| Formula | Space group | System | Theory | Remark | Atomic volume [Å^3/atom] | lab value |
|---|---|---|---|---|---|---|
| monoclinic CSi3 | Pm, #6 | - | rev-vdW-DF2 | - | 15.0 | - |
| monoclinic Ni2GeSi | P21/m, #11 | - | PBEsol | - | 12.5 | - |
| cubic In3AlP4 | I-43m, #217 | - | PBEsol | - | 19.2 | - |
| W6ZnSiSe6 | P-6 | +1.5% uniaxial strain along [0001] | GFN1-xTB (tight binding) | - | 20.0 | - |
| tetragonal PbBi2Te4 | I-4m2, #119 | - | PBEsol | - | 35.0 | - |
| double hexagonal close-packed Fe | - | - | PBEsol | doubtful | 10.0 | Fe (Im-3m): volume 11.78 Å³/atom (diffraction) |
| cubic SrCd | Pm-3m, #221 | - | PBEsol | - | 31.5 | volume 32.07 Å³/atom (diffraction) |
| orthorhombic HfTiO4 | Pmmn, #59 | - | SevenNet-0 (machine-learned potential) | - | 10.7 | - |
| hcp Ag | - | - | revPBE | - | 18.3 | volume 17.81 Å³/atom (diffraction) |
| rhombohedral CdInAlO4 | R3m, #160 | (0001) biaxial strain, ε = -0.75% | LAK | - | 12.5 | - |
| CoRu3Si4 | Pm | -1.5% uniaxial strain along [100] | PBE | - | 13.2 | - |
| 27R-SiC | - | - | GFN1-xTB (tight binding) | - | 11.3 | volume 10.34 Å³/atom (27-layer polytype, diffraction) |